With an estimate of Ce³⁺'s light (PBEsol ΔSCF and a learned potential's force constants), we obtain for orthorhombic CaGdLuO4 (space group Pnma, No. 62) an estimated ΔE_Stokes(Ce³⁺) of 0.29 eV and an estimated PL linewidth of each Ce(III) doublet component at T = 300 K of 225 meV.